Calculated properties

Q: What does AM05 give for NaCl-type SrSe?
A: The volume per atom is 30.2 A^3/atom.
When it is measured, the volume is 30.23 Å³/atom (diffraction).

Task: estimate the SCAN result for spinel LiTi2O4 (space group Fd-3m) (remark: without LO-TO splitting).
Answer: highest optical phonon frequency at Γ 650 1/cm
Experiment gives LiTi2O4 (Fd-3m) a highest zone-centre phonon of 625.4 cm⁻¹ (film, 294 K, polarised Raman scattering).

Q: What does PBE+U give for layered LiCoO2 (space group R-3m) (remark: without LO-TO splitting)?
A: The highest optical phonon frequency at Γ is 580 1/cm.
As measured, it has a highest zone-centre phonon of 595 cm⁻¹ (rhombohedral layered, Raman spectroscopy).

Task: estimate the B3LYP result for tetragonal rutile SnO2.
Answer: volume per atom 12.3 A^3/atom
Experiment gives it a volume of 11.91 Å³/atom (diffraction).

Q: What does r²SCAN+rVV10 give for orthorhombic potassium vanadium oxide KV4O10 (space group Cmcm)?
A: The spin moment per V atom is 0.24 Bohr magnetons.

Q: What does HSE06 give for CrB (space group Cmcm)?
A: The volume per atom is 8.4 A^3/atom.
When it is measured, the volume is 8.50 Å³/atom (diffraction).

Task: estimate the r²SCAN0 result for rutile ZnF2.
Answer: formation energy per atom -2.73 eV per atom
When it is measured, the formation enthalpy is -764.4 kJ/mol, or -2.641 eV/atom (298 K, fluorine bomb calorimetry).

Q: What does PBE give for D03 Fe3Al?
A: The formation energy per atom is -0.19 eV per atom.
When it is measured, the formation enthalpy is -78 kJ/mol, or -0.202 eV/atom (assessed experimental data).

Q: What does BEEF-vdW give for full-Heusler Ru2TiGe?
A: The unit-cell parameter a is 6.092 Å.
In the lab, Ru2TiGe (Fm-3m) shows a = 6.034 Å (polycrystal, 300 K, powder X-ray diffraction).

Q: What does HSE06, corrected for spin-orbit coupling give for monoclinic Li2WO3(TeO3) (space group P21/c)?
A: The formation energy per atom is -1.86 eV per atom.

Task: estimate the r²SCAN+U result for cubic iron chromium oxide FeCr2O4 (space group Fd-3m).
Answer: modulus of elasticity in shear (isotropic) 71.6 GPa, Young's modulus (isotropic average) 191 GPa and effective isotropic Poisson ratio 0.335
In the lab, FeCr2O4 (Fd-3m) shows a shear modulus of 104.9 GPa (chromite, spinel, single crystal, 298 K).

Q: What does r²SCANh give for tetragonal SrC2?
A: The calculated minimum direct energy gap is 3.58 eV.